Calculated properties

| formula | symmetry | theory | result | experiment |
|---|---|---|---|---|
| monoclinic AuTeI | #14 | r2SCAN+D4 | volume 33.5 Å³/atom | volume 32.36 Å³/atom (diffraction) |
| matlockite-type bismuthyl iodide | - | HSEsol | calculated least direct gap 2.66 eV | smallest direct gap 1.94 eV (298 K, optical absorption) |
| orthorhombic CaTa2O6 (calcium metatantalate) | #62 | HSE | formation energy -3.12 eV/atom | - |
| UO | Fm-3m | r2SCANh | magnetic moment 1.10 μB/atom | - |
| monoclinic Sb2O5 (diantimony pentoxide) | #15 | r2SCANh | calculated band gap 2.31 eV | Sb2O5 (phase not stated): band gap 3.0 eV (anodic passive film on the metal) |
| Heusler AlZrNi2 | - | B3LYP | spin moment of Ni 0.00 μB | - |
| C15 Rh2Gd | - | r2SCAN0 | volume 17.5 Å³/atom | - |
| beta-cadmium tellurite | - | SCAN | lattice constant a 7.461 Å; lattice constant b 14.514 Å; lattice constant c 11.052 Å | a = 7.458, b = 14.522, c = 11.046 Å (293 K, diffraction, on the paper's own axes) |
| monoclinic nickel(II) tungstate | - | B3LYP | calculated least direct gap 4.25 eV | NiWO4 (P2/c): smallest direct gap 3.0 eV (nanostructure, UV-Vis-NIR absorbance) |
| bertrandite (Be4Si2O9H2) | - | HSE | elastic constant C33 237 GPa; elastic constant C44 94.1 GPa; elastic constant C66 65.4 GPa | - |
| orthorhombic perovskite samarium scandate | - | MS2 | bulk modulus 177 GPa | - |
| GdPd3 | Pm-3m | revPBE | formation energy -0.83 eV/atom | formation enthalpy -319 kJ/mol (powder, direct synthesis calorimetry) |